Simulation summary

At the DFT-r2SCAN level, Mo2N3(011) surface (space group C2/m) shows a work function of 4.00 eV.

At the DFT-r2SCAN level, Pt2ZrSn (space group Fm-3m) shows a density of 13.63 g/cm³, a cohesive energy of 5.89 eV/atom and a states at Fermi level of 0.481 per eV per atom.

According to our DFT code (PBEsol), WSe2: monolayer WSe2 with 1 Au, 1 F and 2 W added, and 3 Se removed, structure 010aa9 has an energy from the start of -4.85 eV.

According to r2SCAN, with faces that PET-OMat relaxed and DFT didn't, PtRhF5 (space group C2/c) (face: (1 0 0)) has a formation energy of a 5 nm particle, from slabs that a learned potential alone relaxed of -1.431 eV per atom.

Measurements on La2Rh5B4 (Fmmm) find a volume of 14.17 Å³/atom (diffraction). According to DFT-r2SCAN, La2Rh5B4 (space group Fmmm) has a volume of 14.3 Å³/atom.

According to DFT-r2SCAN, Zr2Ru2PtGe2 (space group P-4m2) (non-spin-polarized) has a density of 9.85 g/cm³, a cohesive energy of 6.07 eV/atom and a states at Fermi level of 0.457 per eV per atom.

According to r2SCAN+rVV10, Ba2Sr2Mo3O10 (space group I4/mmm) has an energy of formation of -2.75 eV/atom.

According to DFT-r2SCAN, AcPdP(10-12) surface (space group P63/mmc) has a surface energy of 0.96 J/m2.

At the DFT-r2SCAN level, CeAlSi2 (space group P-3m1) shows a volume of 20.8 Å³/atom.

At the DFT-r2SCAN level, AcZrN2 (space group P4/nmm) shows a density of 8.23 g/cm³, an energy above competing phases of 80 meV/atom, a cohesive energy of 6.23 eV/atom and a states at Fermi level of 0.27 per eV per atom.

According to DFT-r2SCAN, Nd2ZrC2Se(10-10) surface (space group P63/mmc) has a work function of 2.81 eV.

According to r2SCAN+rVV10, ThTa2O4N2(20-1) surface (space group C2/m) has a semilocal ionisation energy of 6.53 eV and a semilocal electron affinity of 3.69 eV.

At the DFT code (PBEsol) level, HfO2: monoclinic HfO2 with 2 C and 1 N added, and 1 O removed, in charge state +1, structure cf6d2d shows an energy from the start of -2.34 eV.

At the VASP (PBE) level, 3C-SiC:NV⁻ with one back Sn at an applied strain of (−2, −2, −2)% shows a zero-field splitting D of 1711 MHz, a rhombic splitting E of 32.2 MHz, a contact coupling a of ¹³C at C1 of 79.3 MHz and a dipolar coupling b of ¹³C at C1 of 20.4 MHz.

Experimentally, Co2HfGa (Fm-3m) has a saturation moment per atom of 0.15 μB. According to DFT-r2SCAN, Co2HfGa (space group Fm-3m) has a net moment of 0.00 μB/atom.

According to DFT-r2SCAN, potassium trifluorostannate(II) (space group Pnma) has a net moment of 0.00 μB/atom.